Compound & Symmetry & Case & Theory & Remark & Result & experimental value \\
\hline
hexagonal HfB$_{2}$ & - & - & LDA+SOC & - & density of states within about 0.2 eV of the Fermi energy 0.102 states/eV per atom & - \\
SnSe & - & sheet, +2% biaxial strain in its plane & HSE03 & doubtful: the k-points may have missed a band edge, or a crossing of bands & calculated minimum vertical band gap 1.256 eV & - \\
trigonal HgCdSeTe & P3m1 & - & SevenNet-0 (machine-learned potential) & - & formation energy -0.35 eV atom⁻¹ & - \\
layered LiCoO2 & R-3m & - & optB88-vdW & - & lowest zone-center optical phonon frequency (negative if imaginary) 243.9 1/cm & - \\
cubic ZnTe (zinc telluride) & F$\bar{4}$3m & +3% uniaxial strain along [110], other dimensions held & DFT (PBE) & doubtful & low-frequency dielectric constant 12.8 & unstrained ZnTe (F-43m): static permittivity = 10.1 (300 K) \\
rhombohedral Mg$_{4}$CdS$_{3}$Se$_{2}$ & R3m & - & r2SCAN meta-GGA & - & formation energy -1.40 eV atom⁻¹ & - \\
BaCaTiNbO6 & P4mm & at 15 GPa & DFT (PBE) & - & volume 12.1 Å³/atom & - \\
tetragonal Re$_{2}$Na$_{2}$AsP & P4mm & +3% biaxial strain in the (001) plane & DFT (PBE) & - & density of states within about 0.2 eV of the Fermi energy 0.588 states/eV per atom; energy relative to the unstrained structure 18.89 meV per atom; average in-plane stress (tensile positive) 5.167 GPa & - \\
tetragonal Ta$_{4}$CN$_{2}$ & I4/mmm & - & PET-MAD-S 1.6 (machine-learned potential) & without LO-TO splitting & highest-frequency Γ mode without LO–TO splitting 594 1/cm & - \\
Ga3AlP4 & Cm & -2% biaxial strain in the (010) plane & DFT (PBEsol) & - & volume 19.6 Å³/atom & - \\
monoclinic MgCd$_{2}$ZnTe$_{4}$ (magnesium cadmium zinc telluride) & Cm & +1% uniaxial strain along [001] & MACE-MPA-0+D3(BJ) (machine-learned potential) & - & energy relative to the unstrained structure 0.387 meV per atom; axial stress under uniaxial loading (tensile positive) 0.382 GPa & - \\
orthorhombic Ga$_{2}$OTeI$_{2}$ & Pmm2 & - & DFT (PBEsol) & - & density of states within about 0.2 eV of the Fermi energy 0.145 states/eV per atom & - \\
rhombohedral Li$_{4}$Ag$_{2}$ZnGe (lithium silver zinc germanide) & R3m & -0.75% uniaxial strain along [0001] & DFT (PBEsol) & - & unit cell dimension a 4.380 Å; unit-cell parameter c 21.25 Å; ρ 5.382 g/cm³; ⟨d$_{NN}$⟩ 2.627 Å; shortest bond length from Ge to its first coordination sphere 2.636 Å; maximum first-shell Ge–neighbour separation r$_{max}$ 2.678 Å & - \\
WMoS4 & P-6m2 & - & SCAN & doubtful: it includes the strain energy of another functional's geometry & formation energy -0.91 eV atom⁻¹ & - \\
trigonal HfZrMoN$_{3}$ (hafnium zirconium molybdenum nitride) & P3m1 & +2.4% biaxial strain in the (0001) plane & DFT (PBE) & - & volume 11.6 Å³/atom & - \\
tetragonal Tl-Ga-Bi compound TlGaBi$_{2}$ & P4/mmm & -1.6% uniaxial strain along [100] & LAK & - & volume 33.1 Å³/atom & - \\
NbMoSe2Te2 & P3m1 & - & vdW-DF-cx & doubtful: it includes the strain energy of another functional's geometry & formation energy -0.52 eV atom⁻¹ & - \\
half-Heusler BiNiSc & - & - & r2SCAN meta-GGA & - & ρ 8.647 g/cm³; ⟨d$_{NN}$⟩ 2.692 Å; unit cell dimension a 6.216 Å; average distance from the Bi site to its 4 nearest neighbors 2.692 Å & a = 6.19 Å (half-Heusler (MgAgAs type), single crystal, X-ray diffraction) \\
orthorhombic La-Pd-In compound LaPdIn$_{2}$ & Cmmm & - & MACE-MPA-0 (machine-learned potential) & doubtful: it relaxed to a cell whose proportions differ from the given one's by over 8%; without LO-TO splitting & highest-frequency Γ mode without LO–TO splitting 177 1/cm & - \\
orthorhombic AlInPAs & Pmm2 & - & DFT (PBEsol) & - & ρ 4.280 g/cm³; ⟨d$_{NN}$⟩ 2.451 Å; unit cell dimension a 4.066 Å; lattice parameter b 4.093 Å; unit-cell parameter c 5.774 Å; average distance from the Al site to its 4 nearest neighbors 2.430 Å & - \\
rhombohedral SrTiO$_{3}$ (strontium titanium oxide) & R3m & - & GW (G₀W₀@PBE) & - & calculated energy band gap 3.67 eV & SrTiO3 (Pm-3m): band gap = 3.2 eV (298 K) \\
Ni5Zn4Ga & P4/m & -2.4% uniaxial strain along [001] & DFT-LDA & - & density of states within about 0.2 eV of the Fermi energy 0.471 states/eV per atom & - \\
monoclinic VPtTe$_{4}$ (vanadium platinum telluride) & P2/m & +0.75% uniaxial strain along [001] & PBE+D3(BJ) & - & maximum first-shell Te–neighbour separation r$_{max}$ 2.745 Å; average strain perpendicular to the loading direction -0.300 % & - \\
orthorhombic Cu-In-Sn compound Cu$_{4}$In$_{3}$Sn & Pmm2 & -1% uniaxial strain along [100] & DFT (PBEsol) & - & density of states within about 0.2 eV of the Fermi energy 0.303 states/eV per atom; energy relative to the unstrained structure 0.341 meV per atom; axial stress under uniaxial loading (tensile positive) -0.635 GPa & - \\